Q: What does SevenNet-0 (machine-learned potential) give for orthorhombic Ag$_{2}$NiGeSe$_{4}$ (No. 31)?
A: The lowest optical phonon at the zone centre (negative if imaginary) is 25.05 cm⁻¹.

Task: estimate the WC result for cubic AlYCu$_{2}$ (No. 225).
Answer: formation energy -0.4 eV per atom

Q: What does r²SCAN+D4 give for monoclinic C$_{38}$H$_{22}$ (No. 14)?
A: The hole mass (harmonic mean over directions) is 3.140 m_e.

Q: What does r²SCAN+rVV10 give for orthorhombic V$_{3}$AlN (No. 63) (remark: doubtful: it includes the strain energy of another functional's geometry)?
A: The formation energy is -0.8 eV per atom.

Q: What does r²SCAN+rVV10 give for trigonal Sn$_{2}$GeS$_{6}$ (No. 164)?
A: The formation energy is -0.5 eV per atom.

Task: estimate the LDA result for rhombohedral In$_{2}$CoNiSn$_{2}$ (No. 160) (-0.8% biaxial strain in the (11-20) plane).
Answer: volume 18 Å³ per atom

In the lab, unstrained PtMn (P4/mmm) shows a volume of 14.66 Å³/atom (diffraction).
Task: estimate the SevenNet-l3i5 (machine-learned potential) result for CuAu-I-type PtMn (+0.75% uniaxial strain along [100]).
Answer: volume 15 Å³ per atom

Task: estimate the PBEsol result for orthorhombic MnPtCo$_{3}$Ni$_{3}$ (No. 38).
Answer: density 11.10 g/cm³, mean distance to the nearest neighbour 2.476 Å, lattice constant a 3.585 Å, lattice constant b 7.001 Å, lattice constant c 7.185 Å and mean distance from the Pt site to its 12 nearest neighbours 2.527 Å

Q: What does PET-OMat-S+D3(BJ) (machine-learned potential) give for hexagonal SnSSe (No. 186)?
A: The volume is 24 Å³ per atom.

Experimentally, unstrained CaCd2P2 (CaAl2Si2 type, P-3m1) has a = 4.277, c = 7.031 Å (X-ray diffraction) and a density of 4.87 g/cm³ (X-ray density, X-ray diffraction).
Q: What does PBEsol give for CaCd2P2 (P-3m1) (+1% biaxial strain in the (0001) plane)?
A: The lattice constant a is 4.295 Å, the lattice constant c is 6.882 Å, the density is 4.938 g/cm³, the mean distance to the nearest neighbour is 2.689 Å, the shortest distance from Cd to its first shell of neighbours is 2.618 Å and the longest distance from Cd to its first shell of neighbours is 3.135 Å.

Task: estimate the OFR2 result for LiH3NCl (P21).
Answer: electron effective mass 0.52 electron masses

Task: estimate the PBEsol result for rhombohedral Ta$_{2}$Cu$_{2}$C (No. 166).
Answer: volume 13 Å³ per atom

Q: What does PBEsol give for CoNi7 (P-6m2)?
A: The magnetic moment is 0.8 μB per atom.

Task: estimate the HSE06 result for rhombohedral Mn$_{6}$Zn$_{7}$ (No. 166) (remark: not the ground state).
Answer: magnetic moment 2.0 μB per atom

Task: estimate the revPBE0 result for cubic Sc$_{5}$AgS$_{8}$ (No. 216) (-1% biaxial strain in the (111) plane).
Answer: calculated smallest direct gap 3.150 eV

Q: What does r2SCAN give for cubic Mn$_{7}$Fe (No. 225)?
A: The volume is 10 Å³ per atom.

Task: estimate the r2SCAN result for hexagonal HfNiGe (No. 189).
Answer: density of states within about 0.2 eV of the Fermi level 0.415 states/eV per atom and energy relative to the Pnma structure 56.85 meV/atom

Q: What does BEEF-vdW give for monoclinic CoPSe$_{4}$ (No. 12) (remark: doubtful: the gap is so narrow that the bands may be inverted)?
A: The hole mass (harmonic mean over directions) is 0.707 m_e.

Task: estimate the PET-OMat-S (machine-learned potential) result for Sc4Bi3Te (Cmmm).
Answer: lowest optical phonon at the zone centre (negative if imaginary) 38.32 cm⁻¹

Q: What does PBEsol+DMFT give for trigonal MgLaNi$_{2}$Ga$_{2}$ (No. 164) (+1.6% biaxial strain in the (0001) plane)?
A: The largest lasting moment of a d shell in the paramagnet is 0.058 μB, the largest instantaneous moment of a d shell is 0.972 μB and the mass enhancement of the quasiparticles is 1.157.

Measurements on UNi2Si2 (I4/mmm) find a volume of 15.01 Å³/atom (diffraction).
Task: estimate the SevenNet-l3i5 (machine-learned potential) result for tetragonal UNi$_{2}$Si$_{2}$ (No. 139).
Answer: volume 15 Å³ per atom

Q: What does PBEsol give for SrLaGa8 (C2/m)?
A: The formation energy is -0.5 eV per atom.

In experiments on C4N5S3 (P-1), a = 4.446, b = 8.407, c = 9.671 Å (single crystal, 293 K, single-crystal X-ray diffraction, on the paper's own axes).
Q: What does r²SCAN+D3(BJ) give for triclinic C$_{4}$N$_{5}$S$_{3}$ (No. 2)?
A: The lattice constant a is 4.154 Å, the lattice constant b is 8.401 Å, the lattice constant c is 9.912 Å, the density is 2.193 g/cm³, the mean distance to the nearest neighbour is 1.427 Å and the shortest distance from S to its first shell of neighbours is 1.620 Å.

Task: estimate the PBEsol result for Zr3GeP (Cm) (Cm order with 50% unlike pairs).
Answer: density of states within about 0.4 eV of the Fermi level 0.590 states/eV per atom and energy relative to the Cmcm order 108.1 meV/atom

Q: What does SevenNet-l3i5 (machine-learned potential) give for Sc5Ag4In (P4/mmm)?
A: The shear modulus (Hill average) is 18.82 GPa, the Young's modulus (Hill average) is 51.71 GPa, the elastic constant C11 is 82.69 GPa, the elastic constant C12 is 56.86 GPa, the elastic constant C13 is 63.43 GPa and the elastic constant C33 is 81.73 GPa.

Task: estimate the PBEsol result for orthorhombic Eu$_{2}$BiSb$_{2}$ (No. 71) (+1% uniaxial strain along [010]).
Answer: volume 30 Å³ per atom

Measurements on InCuS2 (I-42d) find a band gap of 1.53 eV (bulk).
Task: estimate the mBEEF result for rhombohedral InCuS$_{2}$ (No. 166).
Answer: calculated band gap 1.6 eV

Q: What does PBEsol give for Cd3Zn3S2Se4 (Pm) (+1.6% biaxial strain in the (001) plane, other dimensions held)?
A: The calculated smallest direct gap is 0.639 eV.

Task: estimate the PBEsol result for orthorhombic HfNbMn$_{3}$Ge$_{4}$ (No. 42).
Answer: density of states within about 0.2 eV of the Fermi level 0.576 states/eV per atom, spin polarisation near the Fermi level 1.75 % and largest spin moment on one atom 1.852 μB

Q: What does SevenNet-l3i5 (machine-learned potential) give for tetragonal Rb$_{2}$TiH$_{5}$ (No. 123)?
A: The shear modulus (Hill average) is 10.18 GPa, the Young's modulus (Hill average) is 24.51 GPa, the elastic constant C11 is 24.53 GPa, the elastic constant C12 is 1.46 GPa, the elastic constant C13 is 5.98 GPa and the elastic constant C33 is 63.08 GPa.

Q: What does PBEsol+DMFT give for Ti3MnPt12 (Im-3m)?
A: The largest lasting moment of a d shell in the paramagnet is 4.138 μB and the largest instantaneous moment of a d shell is 4.213 μB.

In the lab, InSb (F-43m) shows a density of 5.775 g/cm³ (298 K).
Q: What does r2SCAN give for orthorhombic InSb (No. 53)?
A: The lattice constant a is 5.810 Å, the lattice constant b is 24.56 Å, the lattice constant c is 3.158 Å, the density is 6.975 g/cm³, the mean distance to the nearest neighbour is 3.029 Å and the shortest distance from Sb to its first shell of neighbours is 3.022 Å.